First-principles data

* SnPb2GeSe2S2 in Pm, #6: SevenNet-0 (machine-learned potential) mean atomic volume 27.6 Å³ per atom
* AlNi in P4/mmm, #123: PBE (remark: doubtful) mean atomic volume 12.1 Å³ per atom; vs measured: AlNi (Pm-3m): volume 11.96 Å³/atom (diffraction)